First-principles data

r²SCAN run on tetragonal HfTiBi (No. 139) finished: calculated band gap = 0.00 eV
r²SCAN+rVV10 run on trigonal Fe(OH)Cl (No. 164) finished: calculated band gap = 0.92 eV
r²SCAN run on hexagonal Nb₂Ni₃Ga (No. 194) finished: calculated band gap = 0.00 eV
G0W0 with spin-orbit coupling run on vacancy-ordered double perovskite cesium hexachlorotellurate(IV) (No. 225) finished: calculated band gap = 4.29 eV; vs experiment: optical gap 2.51 eV (powder, optical absorption edge)
HSE run on monoclinic AuI₂ (No. 15) finished: calculated band gap = 0.99 eV
HSE run on CaLa2TiO6 (P21/c) finished: calculated band gap = 4.98 eV
HSE run on triclinic BaPbLaFeO₆ (No. 1) finished: calculated band gap = 2.51 eV
HSE run on monoclinic Sc₂SbS₃Br₃ (No. 11) finished: calculated band gap = 2.22 eV